Calculations on KIO<sub>2</sub>F<sub>2</sub> [Pca2<sub>1</sub>] with r2SCAN meta-GGA yield a powder d of 2.68 pm/V, a largest d with pump and harmonic polarised alike of 5.83 pm/V and a Miller ratio of 0.678 pm/V.

With r2SCAN meta-GGA, we obtain for half-Heusler TiPdSn a powder d of 25.3 pm/V, a largest d with pump and harmonic polarised alike of 34.6 pm/V, a refractive index of 4.658 and a Miller ratio of 0.003 pm/V.

Calculations on KLaSi(CN2)4 [P21212] with r2SCAN meta-GGA yield a powder d of 0.94 pm/V, a largest d with pump and harmonic polarised alike of 1.29 pm/V and a Miller ratio of 0.110 pm/V.

Calculations on LiSr<sub>4</sub>Si<sub>4</sub>N<sub>8</sub>F [P4nc] with r2SCAN meta-GGA yield a powder d of 0.28 pm/V, a largest d with pump and harmonic polarised alike of 0.30 pm/V and a Miller ratio of 0.008 pm/V.

With r2SCAN meta-GGA, we obtain for Rb<sub>2</sub>Ga<sub>2</sub>P<sub>2</sub>S<sub>9</sub> [Pmn2<sub>1</sub>] a powder d of 5.58 pm/V, a largest d with pump and harmonic polarised alike of 9.17 pm/V and a Miller ratio of 0.225 pm/V.

With r2SCAN meta-GGA, we obtain for defect chalcopyrite ZnIn<sub>2</sub>Se<sub>4</sub> a powder d of 33.4 pm/V, a largest d with pump and harmonic polarised alike of 45.6 pm/V and a Miller ratio of 0.165 pm/V.

Calculations on low-temperature argyrodite Li<sub>6</sub>AsS<sub>5</sub>I with r2SCAN meta-GGA yield a powder d of 1.23 pm/V, a largest d with pump and harmonic polarised alike of 1.90 pm/V and a Miller ratio of 0.046 pm/V.

Calculations on Cu<sub>2</sub>InAlTe<sub>4</sub> [I-4] with r2SCAN meta-GGA yield a powder d of 80.4 pm/V, a largest d with pump and harmonic polarised alike of 110 pm/V and a Miller ratio of 0.115 pm/V.

Calculations on SrCa<sub>2</sub>WO<sub>6</sub> [R3] with r2SCAN meta-GGA yield a powder d of 1.87 pm/V, a largest d with pump and harmonic polarised alike of 2.49 pm/V and a Miller ratio of 0.087 pm/V.

Calculations on SiO<sub>2</sub> [P6<sub>2</sub>22] with r2SCAN meta-GGA yield a powder d of 0.00 pm/V and a largest d with pump and harmonic polarised alike of 0.00 pm/V.

With r2SCAN meta-GGA, we obtain for Ti<sub>2</sub>RuPdSb<sub>2</sub> [I-42d] a powder d of 21.9 pm/V, a largest d with pump and harmonic polarised alike of 29.9 pm/V and a Miller ratio of 0.004 pm/V.

Calculations on SbO<sub>2</sub> [Pna2<sub>1</sub>] with r2SCAN meta-GGA yield a powder d of 1.09 pm/V, a largest d with pump and harmonic polarised alike of 1.94 pm/V and a Miller ratio of 0.020 pm/V.

With r2SCAN meta-GGA, we obtain for Ba<sub>4</sub>B<sub>11</sub>O<sub>20</sub>F [Cmc2<sub>1</sub>] a powder d of 0.59 pm/V, a largest d with pump and harmonic polarised alike of 0.93 pm/V and a Miller ratio of 0.125 pm/V.

With r2SCAN meta-GGA, we obtain for CdZnTeSe [R3m] a powder d of 40.2 pm/V, a largest d with pump and harmonic polarised alike of 57.7 pm/V and a Miller ratio of 0.175 pm/V.

Calculations on chalcopyrite LiInTe<sub>2</sub> with r2SCAN meta-GGA yield a powder d of 38.9 pm/V, a largest d with pump and harmonic polarised alike of 53.1 pm/V and a Miller ratio of 0.242 pm/V.

Calculations on BaSb2F12 [P-1] with r²SCAN+rVV10 yield a powder d of 0.00 pm/V and a largest d with pump and harmonic polarised alike of 0.00 pm/V.

With r2SCAN meta-GGA, we obtain for BaCaMgSbAs [Cmc2<sub>1</sub>] a powder d of 13.2 pm/V, a largest d with pump and harmonic polarised alike of 21.8 pm/V and a Miller ratio of 0.031 pm/V.

With r2SCAN meta-GGA, we obtain for In<sub>4</sub>P<sub>6</sub>N<sub>12</sub>S [Cm] a powder d of 10.3 pm/V, a largest d with pump and harmonic polarised alike of 21.4 pm/V and a Miller ratio of 0.111 pm/V.

Calculations on Na<sub>6</sub>ZnS<sub>4</sub> [P6<sub>3</sub>mc] with r2SCAN meta-GGA yield a powder d of 2.10 pm/V, a largest d with pump and harmonic polarised alike of 5.05 pm/V and a Miller ratio of 0.118 pm/V.

With r2SCAN meta-GGA, we obtain for TiIrZnAl [F-43m] a powder d of 149 pm/V, a largest d with pump and harmonic polarised alike of 203 pm/V, a refractive index of 4.956 and a Miller ratio of 0.011 pm/V.

Calculations on Zn5SeS4 [P3m1] with r2SCAN meta-GGA yield a powder d of 6.28 pm/V, a largest d with pump and harmonic polarised alike of 13.3 pm/V and a Miller ratio of 0.066 pm/V.

Calculations on MgS [R3m] with r2SCAN meta-GGA yield a powder d of 0.78 pm/V, a largest d with pump and harmonic polarised alike of 1.01 pm/V and a Miller ratio of 0.037 pm/V.

With r2SCAN meta-GGA, we obtain for Bi12GeO20 [I23] a powder d of 3.65 pm/V, a largest d with pump and harmonic polarised alike of 4.99 pm/V, a refractive index of 2.384 and a Miller ratio of 0.036 pm/V. In experiments on Bi12GeO20 (I23), the refractive index is 2.55.

Calculations on AgSiP [R3m] with r2SCAN meta-GGA yield a powder d of 16.2 pm/V, a largest d with pump and harmonic polarised alike of 28.1 pm/V and a Miller ratio of 0.013 pm/V.

Calculations on MgHg<sub>2</sub>CdTe<sub>4</sub> [I-42m] with r2SCAN meta-GGA yield a powder d of 121 pm/V, a largest d with pump and harmonic polarised alike of 165 pm/V and a Miller ratio of 0.243 pm/V.

Calculations on Al<sub>5</sub>Sb<sub>3</sub>Te<sub>3</sub> [Pmm2] with r2SCAN meta-GGA yield a powder d of 40.5 pm/V, a largest d with pump and harmonic polarised alike of 59.6 pm/V and a Miller ratio of 0.096 pm/V.

With r2SCAN meta-GGA, we obtain for BaBPO5 [P3221] a powder d of 0.01 pm/V, a largest d with pump and harmonic polarised alike of 0.01 pm/V and a Miller ratio of 0.001 pm/V.

Calculations on AgCuGa<sub>2</sub>O<sub>4</sub> [P-6m2] with r2SCAN meta-GGA yield a powder d of 1.80 pm/V, a largest d with pump and harmonic polarised alike of 2.60 pm/V and a Miller ratio of 0.019 pm/V.

Calculations on (ClO<sub>2</sub>)GeF<sub>5</sub> [C222<sub>1</sub>] with r2SCAN meta-GGA yield a powder d of 2.67 pm/V, a largest d with pump and harmonic polarised alike of 3.64 pm/V and a Miller ratio of 0.844 pm/V.

With r2SCAN meta-GGA, we obtain for KAg<sub>2</sub>PS<sub>4</sub> [I-42m] a powder d of 13.2 pm/V, a largest d with pump and harmonic polarised alike of 18.1 pm/V and a Miller ratio of 0.160 pm/V.

Calculations on Sr4Bi6O19 [I23] with r2SCAN meta-GGA yield a powder d of 0.26 pm/V, a largest d with pump and harmonic polarised alike of 0.36 pm/V, a refractive index of 2.113 and a Miller ratio of 0.006 pm/V.

With r2SCAN meta-GGA, we obtain for AgCuAl2Te4 [I-42m] a powder d of 33.4 pm/V, a largest d with pump and harmonic polarised alike of 45.7 pm/V and a Miller ratio of 0.091 pm/V.